Computed values

[PBEsol] HfWO4 (Pc), +2% uniaxial strain along [001]: volume = 10.9 Å^3/atom
[PBEsol] orthorhombic NbTaCr2O8 (Imm2): volume = 10.7 Å^3/atom
[LDA] Ni, Fmmm input geometry: density of states within about 0.2 eV of the Fermi energy = 1.585 states/eV per atom, average Fermi velocity = 3.007 10⁵ m/s, spin polarization near E_F = -79.73 %, Hill shear modulus = 113.9 GPa, isotropic Young's modulus in the Voigt–Reuss–Hill (VRH) scheme = 298.0 GPa, elastic constant C11 = 353.4 GPa [experimental value: shear modulus 76 GPa (typical value), Young's modulus 199.5 GPa (fcc), C11 248.1 GPa (fcc, 298 K)]
[PBE0] wurtzite CuBr: calculated energy band gap = 2.37 eV [experimental value: CuBr (zinc blende, F-43m): band gap 3.05 eV (298 K)]
[MACE-MPA-0+D3(BJ) (machine-learned potential)] SrLaZnNbO6 (F-43m) (remark: without LO-TO splitting): highest-frequency Γ mode without LO–TO splitting = 837 cm⁻¹
[PW91] rhombohedral SnZnO3 (R3c), -3.6% (0001) biaxial strain: calculated min. direct gap = 1.179 eV [experimental value: unstrained SnZnO3 (R3c): band gap 3.4 eV]
[PBEsol] tetragonal Cu2CaSi2 (I4/mmm): volume = 15.9 Å^3/atom [experimental value: volume 16.32 Å³/atom (diffraction)]
[r2SCAN] BIBO (BiB3O6), -2.4% strain applied along the [001] axis: softest optical mode frequency at q = 0 (negative if unstable) = 134.9 cm⁻¹, average high-frequency dielectric constant = 3.354, zero-frequency electronic refractive index (directional average) = 1.831 [experimental value: unstrained BiB3O6 (C2): refractive index 1.919 (single crystal, greatest principal value); unstrained BiB3O6 (monoclinic, C2): electronic permittivity 3.3 (single crystal, along c, 300 K, polarized IR reflectivity)]
[RPBE] trigonal SiSn (P-3m1): density of states within about 0.4 eV of the Fermi energy = 0.148 states/eV per atom
[PBE] orthorhombic Ti2HfBa3O9 (Amm2), +1% strain applied along the [001] axis: maximum first-shell Hf–neighbour separation r_max = 2.188 Å, average lateral strain = -0.118 %
[r2SCAN] trigonal CoCd2MgO4 (P3m1) (remark: not the ground state): net spin moment = 0.38 μ_B/atom
[PET-OMat-S (machine-learned potential)] trigonal Zn2CdS3 (P3m1): volume = 22.1 Å^3/atom
[rev-vdW-DF2] hP12-WB2 (P63/mmc): density of states within about 0.4 eV of the Fermi energy = 0.274 states/eV per atom
[PBE+U] cubic CrKNa2F6 (Fm-3m): net spin moment = 0.30 μ_B/atom
[PBE] α-Sn (Fd-3m), -1.6% strain applied along the [001] axis: density = 5.376 g cm⁻³, mean nearest-neighbour distance = 2.877 Å, shortest center-to-vertex distance in the Sn coordination polyhedron = 2.877 Å, maximum first-shell Sn–neighbour separation r_max = 2.877 Å, average lateral strain = 0.537 % [experimental value: unstrained Sn (grey, diamond, Fd-3m): density 5.75 g/cm³ (298 K)]
[r2SCAN] tetragonal In3Ru (P4_2/mnm), +2.4% (001) biaxial strain: E_strain = 11.22 meV atom⁻¹, mean in-plane stress σ_∥ (positive = tensile) = 3.260 GPa